Computed values

DFT (r2SCAN) run on Cd2 S5 Te3 Zn6 (No. 156) finished: lattice constant a = 4.075 angstrom, unit-cell parameter c = 26.98 angstrom, mass density = 4.965 g cm⁻³, average nearest-neighbor distance = 2.447 angstrom
DFT (r2SCAN) run on V-W-Cr compound V₅W₂Cr (No. 139) finished: lattice constant a = 4.272 angstrom, unit-cell parameter c = 11.95 angstrom, mass density = 10.26 g cm⁻³, average nearest-neighbor distance = 2.588 angstrom, shortest V–neighbor distance in the first coordination shell = 2.574 angstrom, distance from V to its farthest first-shell neighbor = 3.104 angstrom
HSE06+D3 run on C₆H₂Cl₂O₄ (No. 14), (001)-plane biaxial strain: -2% finished: lattice constant a = 7.473 angstrom, lattice constant b = 5.336 angstrom, unit-cell parameter c = 10.48 angstrom, mass density = 1.978 g cm⁻³, average nearest-neighbor distance = 1.255 angstrom, shortest C–neighbor distance in the first coordination shell = 1.225 angstrom [experiment: C6H2Cl2O4 (P21/c): a = 7.534 Å (single crystal, 100 K, single-crystal X-ray diffraction, on the paper's own axes)]
DFT (PBEsol) run on Mn-Pt-Ni compound MnPt₂Ni₃ (No. 47), at 8 gigapascals finished: lattice constant a = 2.641 angstrom, lattice constant b = 3.456 angstrom, unit-cell parameter c = 7.819 angstrom, mass density = 14.45 g cm⁻³, average nearest-neighbor distance = 2.494 angstrom, shortest Ni–neighbor distance in the first coordination shell = 2.410 angstrom
DFT (r2SCAN) run on Mo-Rh compound MoRh₈ (No. 139), (001)-plane biaxial strain: -2% finished: lattice constant a = 7.942 angstrom, unit-cell parameter c = 3.890 angstrom, mass density = 12.44 g cm⁻³, average nearest-neighbor distance = 2.614 angstrom, shortest Mo–neighbor distance in the first coordination shell = 2.626 angstrom, distance from Mo to its farthest first-shell neighbor = 2.676 angstrom
hybrid DFT (HSE06) run on spinel Ni₂GeO₄ finished: lattice constant a = 8.228 angstrom, mass density = 6.057 g cm⁻³, average nearest-neighbor distance = 1.857 angstrom, shortest Ni–neighbor distance in the first coordination shell = 2.061 angstrom, distance from Ni to its farthest first-shell neighbor = 2.061 angstrom [experiment: a = 8.2 Å (spinel)]
DFT (r2SCAN) run on Hf-Zr-Pt-In compound HfZrPt₁₂In₂ (No. 139) finished: lattice constant a = 5.688 angstrom, unit-cell parameter c = 16.00 angstrom, mass density = 18.23 g cm⁻³, average nearest-neighbor distance = 2.816 angstrom, shortest In–neighbor distance in the first coordination shell = 2.844 angstrom, distance from In to its farthest first-shell neighbor = 2.866 angstrom
hybrid DFT (HSE06) run on SiGe5N8 (Pm) finished: lattice constant a = 7.945 angstrom, lattice constant b = 3.044 angstrom, unit-cell parameter c = 7.956 angstrom, mass density = 5.009 g cm⁻³, average nearest-neighbor distance = 1.800 angstrom, conventional unit-cell parameter β = 119.9 °
hybrid DFT (HSE06) run on Cd2 Hg1 S2 Te1 (No. 8), at 1 gigapascals finished: lattice constant a = 14.28 angstrom, lattice constant b = 4.304 angstrom, unit-cell parameter c = 6.062 angstrom, mass density = 6.074 g cm⁻³, average nearest-neighbor distance = 2.585 angstrom, shortest Hg–neighbor distance in the first coordination shell = 2.566 angstrom
DFT (r2SCAN) run on scheelite HfGeO₄ finished: lattice constant a = 4.847 angstrom, unit-cell parameter c = 10.48 angstrom, mass density = 8.503 g cm⁻³, average nearest-neighbor distance = 1.833 angstrom [experiment: a = 4.862 Å (scheelite, X-ray diffraction)]
DFT (r2SCAN) run on tungsten vanadium oxide WV₃O₈ (No. 65) finished: lattice constant a = 6.475 angstrom, lattice constant b = 6.567 angstrom, unit-cell parameter c = 5.842 angstrom, mass density = 6.213 g cm⁻³, average nearest-neighbor distance = 1.924 angstrom, shortest W–neighbor distance in the first coordination shell = 1.930 angstrom
DFT (r2SCAN) run on Cu3 Sb1 Te4 (No. 121), (001)-plane biaxial strain: +3% finished: lattice constant a = 6.259 angstrom, unit-cell parameter c = 11.64 angstrom, mass density = 5.992 g cm⁻³, average nearest-neighbor distance = 2.619 angstrom, shortest Sb–neighbor distance in the first coordination shell = 2.862 angstrom, distance from Sb to its farthest first-shell neighbor = 2.862 angstrom